Calculated properties

PET-OMat-S (machine-learned potential) gives Co2NiSi6 (cobalt nickel silicide) (space group I4/mmm, tetragonal) a cell volume per atom of 12.9 Å³/atom.
GGA-PBE predicts that Ba3P4 (barium phosphide) (space group Fdd2, orthorhombic) has a cell volume per atom of 30.5 Å³/atom. Experimentally, it has a volume of 29.74 Å³/atom (diffraction).
GGA-PBEsol predicts that Mo5As4 (molybdenum arsenide) (space group I4/m, tetragonal) has a cell volume per atom of 16.5 Å³/atom.
GGA-PBEsol predicts that wurtzite AlN (space group P63mc) has a cell volume per atom of 10.5 Å³/atom. As measured, it has a volume of 10.43 Å³/atom (diffraction).
GGA-PBEsol predicts that MgV2O6 (magnesium vanadium oxide) (space group C2/m, monoclinic) has a cell volume per atom of 13.2 Å³/atom. As measured, MgV2O6 (C2/m) has a volume of 11.28 Å³/atom (diffraction).
PET-OMat-S (machine-learned potential) predicts that beta-MnNi has a cell volume per atom of 12.4 Å³/atom. In experiments on it, the volume is 13.23 Å³/atom (diffraction).
GGA-PBE predicts that HfZrTi2O8 (hafnium zirconium titanium oxide) (space group I-4, tetragonal) has a cell volume per atom of 10.9 Å³/atom.
GGA-PBE gives HfGeO4 (space group Cmmm, orthorhombic) a cell volume per atom of 11.3 Å³/atom. Experiment gives HfGeO4 (I41/a) a volume of 10.34 Å³/atom (diffraction).
PBE+D3(BJ) gives AlBNP (space group P-6m2) a cell volume per atom of 14.1 Å³/atom.
r2SCAN meta-GGA predicts that ordered Mg0.75Cd0.25S (space group C2/m, monoclinic) has a cell volume per atom of 18.3 Å³/atom.
GGA-PBE gives ordered Mg0.5Cd0.5O (space group P4/mmm, tetragonal) a cell volume per atom of 12.0 Å³/atom.
GGA-PBE predicts that cubic spinel SiGe2N4 has a cell volume per atom of 9.6 Å³/atom.
PET-OMat-S (machine-learned potential) gives Hf2Ni3Si4 (hafnium nickel silicide) (space group Cmce, orthorhombic) a cell volume per atom of 13.5 Å³/atom.
GGA-PBE predicts that ZrTiSi2 (space group Pmn21) has a cell volume per atom of 16.4 Å³/atom.
r2SCAN meta-GGA gives intermetallic Th2Zn (space group I4/mcm, tetragonal) a cell volume per atom of 26.9 Å³/atom. In experiments on it, the volume is 27.33 Å³/atom (diffraction).
AM05 gives SrCaCd4Sb4 (space group C2/m) a cell volume per atom of 28.6 Å³/atom.
PET-OMAD-S (machine-learned potential) predicts that Cs4SnTe4 (space group P-43m) has a cell volume per atom of 49.0 Å³/atom.
GGA-PBE gives orthorhombic NiGe (space group Pnma, orthorhombic) a cell volume per atom of 13.7 Å³/atom. Experimentally, it has a volume of 13.40 Å³/atom (diffraction).
SevenNet-0 (machine-learned potential) gives intermetallic Hf4Zr3Al (space group P-6m2, hexagonal) a cell volume per atom of 22.0 Å³/atom.
GFN1-xTB (tight binding) gives ordered In0.5Al0.5P (space group Pmn21, orthorhombic) a cell volume per atom of 23.7 Å³/atom.
PET-OMAD-S+D3(BJ) (machine-learned potential) predicts that TiSiC2 (space group P3m1, trigonal) has a cell volume per atom of 11.4 Å³/atom.
rigid-ion Morse (force field) predicts that B1 BaO has a cell volume per atom of 20.8 Å³/atom.
r2SCAN meta-GGA gives CoNiAl2 (space group P4/mmm) a cell volume per atom of 11.5 Å³/atom.
GGA-PBEsol gives Na2Cd3SeS3 (space group R3m) a cell volume per atom of 25.3 Å³/atom.
DFT-LDA gives 1T-SnSe2 a cell volume per atom of 24.6 Å³/atom. Measurements on it find a volume of 25.74 Å³/atom (diffraction).
GGA-PBEsol gives MgSnN2 (space group R3m) a cell volume per atom of 14.1 Å³/atom.
MACE-MPA-0 (machine-learned potential) gives stage-1 LiC6 a cell volume per atom of 8.5 Å³/atom.
r2SCAN meta-GGA predicts that Ta4Nb3MoC6 (space group Pm) has a cell volume per atom of 12.2 Å³/atom.
PET-OMat-S+D3(BJ) (machine-learned potential) gives AgGaBr4 (space group C2/m) a cell volume per atom of 26.9 Å³/atom.
SevenNet-l3i5 (machine-learned potential) predicts that WGeSi (space group I4mm, tetragonal) has a cell volume per atom of 14.5 Å³/atom.
DFT-LDA gives TiSi4C5 (space group Cm) a cell volume per atom of 10.7 Å³/atom.
MACE-MPA-0 (machine-learned potential) predicts that BaPb3Ti4O12 (barium lead titanium oxide) (space group I4mm, tetragonal) has a cell volume per atom of 14.5 Å³/atom.